At the LDA+U level, a (001)-oriented surface of orthorhombic CuBa<sub>2</sub>O<sub>3</sub> [#71] (film 19.5 angstroms in thickness) shows a calculated band gap of 0.00 eV. According to r²SCAN, cubic CuTe [#225] has a calculated band gap of 0.00 eV. According to GW (G₀W₀@PBEsol), tetragonal Be<sub>2</sub>SeS [#115] has a calculated band gap of 3.62 eV. According to GGA-PBEsol, a (110)-oriented surface of CsCl-type AlRu (film 12.7 angstroms in thickness) has a calculated band gap of 0.00 eV. Experiment gives bulk AlRu (Pm-3m) a band gap of 0 eV (metallic, no gap). At the HSE06@PBE level, a (001)-oriented surface of tetragonal ZrGeO<sub>4</sub> [#88] (film 7.9 angstroms in thickness) shows a calculated band gap of 5.79 eV. According to GGA-PBE, a LiNO₂(010) slab [Imm2] (12.9 Å film) has a calculated band gap of 1.89 eV. At the PBE0@PBE level, a two-dimensional crystal of PdPtSe<sub>2</sub>TeS shows a calculated band gap of 2.72 eV. According to vdW-DF, tetragonal NiCo<sub>2</sub>Fe<sub>3</sub> [#123] has a calculated band gap of 0.00 eV.